Computed values

Q: What does optB86b-vdW give for Hf2SSe2Te (P3m1, trigonal)?
A: The calculated E_gap is 0.00 eV.

Task: estimate the MACE-MPA-0 (machine-learned potential) result for GaInSc2O6 (P-6m2, hexagonal).
Answer: mean atomic volume 12.4 Å³/atom

Task: estimate the DFT (LDA) result for wurtzite SiC (+1.5% equibiaxial strain in (0001)).
Answer: mean atomic volume 10.5 Å³/atom
Experimentally, unstrained SiC (P63mc) has a volume of 10.34 Å³/atom (diffraction).

Task: estimate the DFT-PBE result for Pd3Fe2 (I4/mmm, tetragonal).
Answer: magnetization M 1.44 μ_B/atom

Q: What does optB88-vdW give for AlGa2LuS6 (R3, rhombohedral)?
A: The heat of formation is -1.21 eV atom⁻¹.

Task: estimate the DFT-PBEsol result for a 2D form of SnHfSe4 (remark: without LO-TO splitting).
Answer: highest phonon wavenumber at q = 0 (without LO–TO splitting) 230 cm^-1

Q: What does r2SCAN+rVV10 give for Sn2SeTe3 (Pm, monoclinic) (remark: doubtful)?
A: The average DOS within approximately ±0.2 eV of the Fermi level is 0.110 states/eV per atom.

Task: estimate the PET-MAD-S 1.6 (machine-learned potential) result for GePbCSn (Pmm2) (remark: doubtful: it relaxed to a cell whose proportions differ from the given one's by over 8%).
Answer: heat of formation 0.77 eV atom⁻¹

Task: estimate the HSE06@PBE result for WMoO6 (Cmcm) (-4.5% biaxial strain in the (001) plane).
Answer: calculated E_gap 1.65 eV

Q: What does DFT-PBEsol give for Ti3Ta4C7 (Cm, monoclinic) (-3% equibiaxial strain in (001)) (remark: doubtful)?
A: The strain energy per atom is 42.87 meV atom⁻¹.

Task: estimate the r2SCAN+D3(BJ) result for Ti4Se3Te5 (Pm, monoclinic) (constrained to the Mo4Se3Te5 lattice).
Answer: mean nearest-neighbor separation 2.596 Å and average nearest-neighbor distance at the 8-coordinate Ti site 2.835 Å

Task: estimate the PW91 result for HgCdSTe (P3m1, trigonal) (remark: without LO-TO splitting).
Answer: highest phonon wavenumber at q = 0 (without LO–TO splitting) 249 cm^-1

Q: What does MACE-MPA-0 (machine-learned potential) give for Mn7Co2Fe3 (P-4m2, tetragonal)?
A: The frequency of the lowest Γ-point optical mode (negative values denote imaginary frequencies) is 76.98 cm^-1.

Q: What does GFN1-xTB (tight binding) give for AlGa2PAs2 (Imm2, orthorhombic)?
A: The incompressibility is 60 GPa.

Task: estimate the DFT (r2SCAN) result for Zn2Cd4SeTe5 (Pmm2) (+1.6% biaxial strain in the (010) plane).
Answer: longest Cd–neighbour distance in the first coordination sphere 2.845 Å and ε⊥ (normal to the (010) plane) -1.305 %

Task: estimate the DFT-PBEsol result for hcp Zn (P63/mmc) (+2.25% biaxial strain in the (11-20) plane).
Answer: average DOS within approximately ±0.2 eV of the Fermi level 0.202 states/eV per atom, average vF 13.57 10⁵ m/s and mean biaxial stress (tension positive) 4.015 GPa